Calculated properties

According to PET-OMat-S (machine-learned potential), Heusler MgNi2In in Fm-3m has a lowest optical phonon frequency at Γ (imaginary shown as negative) of 127.0 cm⁻¹.
According to r²SCAN, an atomically thin sheet of BiSbSe3 (in-plane εxx = εyy = +1.2%) (remark: doubtful) has an E_vac − E_VBM of 5.91 eV.
In experiments on Al (Fm-3m), the shear modulus is 26.2 GPa (fcc, 99.996 mass% purity), the Young's modulus is 70 GPa (bulk), the C11 is 108.2 GPa (fcc, single crystal, 298 K) and the C12 is 61 GPa (fcc, single crystal, 298 K). According to GGA-PBE, Al has a near-Fermi-level density of states (DOS, window half-width ≈ 0.2 eV) of 0.395 states/eV per atom, a Fermi-surface average of vF of 15.12 10⁵ m/s, a polycrystalline shear modulus in the Voigt-Reuss-Hill approximation of 30.92 GPa, a Young's modulus (Voigt–Reuss–Hill average) of 81.94 GPa, an elastic tensor component C11 of 113.2 GPa and an elastic tensor component C12 of 60.32 GPa.
At the r²SCAN level, Al2CoIr in P4/mmm shows a near-Fermi-level density of states (DOS, window half-width ≈ 0.2 eV) of 0.213 states/eV per atom, a Fermi-surface average of vF of 6.287 10⁵ m/s, a spin polarization near EF of 42.39 % and a maximum spin magnetic moment on a single atom of 0.615 μB.
In experiments on unstrained CrTe (B8_1 (NiAs type), P63/mmc), the band gap is 0 eV (metallic, no gap). According to GGA-PBE, hexagonal CrTe (ε_biax = +2% in the (0001) plane, all other strains zero) (remark: not the ground state) has a theoretical VBM–CBM gap of 0.00 eV.
According to GGA-PBE, Chevrel-phase AgMo6S8 (remark: doubtful) has a near-Fermi-level density of states (DOS, window half-width ≈ 0.4 eV) of 0.537 states/eV per atom.
According to r²SCAN, an atomically thin sheet of NbSe2 has a work function of 5.71 eV.
According to LDA, ScHS2 in Cmc21 has a hole effective mass (harmonic mean over directions) of 0.498 m_e.
Measurements on Mn3Ge (phase not stated) find a band gap of 0 eV (a metal, no gap). According to revTPSS, Mn3Ge in Pm-3m has a theoretical VBM–CBM gap of 0.00 eV.
Measurements on MgSiN2 (Pna21) find a shear modulus of 113 GPa (powder) and a Young's modulus of 281 GPa (powder). According to GGA-PBE, MgSiN2 in P3m1 has a polycrystalline shear modulus in the Voigt-Reuss-Hill approximation of 82.14 GPa, a Young's modulus (Voigt–Reuss–Hill average) of 208.4 GPa, an elastic tensor component C11 of 285.2 GPa, an elastic tensor component C12 of 103.7 GPa and an elastic tensor component C13 of 64.48 GPa.
At the LDA level, SnMn in P213 (cell parameters taken from MnGe) shows a net spin moment of 0.94 μB per atom.
According to GGA-PBEsol, Ca5As3H in P63/mcm (-2% biaxial strain in the (0001) plane) has a unit-cell edge length a of 8.224 Å, a lattice constant c of 6.626 Å, a ρ_calc of 3.647 g/cm3, an average distance from each atom to its closest neighbor of 2.779 Å, a shortest Ca–neighbor distance in the first coordination shell of 2.615 Å and a longest Ca–X distance (X = first-shell neighbor) of 3.570 Å.
According to PET-OMat-S (machine-learned potential), MoCoCdAl9 in P-6m2 (remark: without LO-TO splitting) has a highest optical phonon frequency at Γ of 386 cm⁻¹.
According to GGA-PBEsol, ordered Hf0.75Ti0.25B in Cmmm has a near-Fermi-level density of states (DOS, window half-width ≈ 0.2 eV) of 0.531 states/eV per atom.
At the GGA-PBE level, TaAs in I41md shows a volume per atom of 17.6 A^3/atom.
According to GGA-PBEsol, CrAgS2 in R3m (+2% equibiaxial strain in (0001)) has a theoretical VBM–CBM gap of 0.65 eV.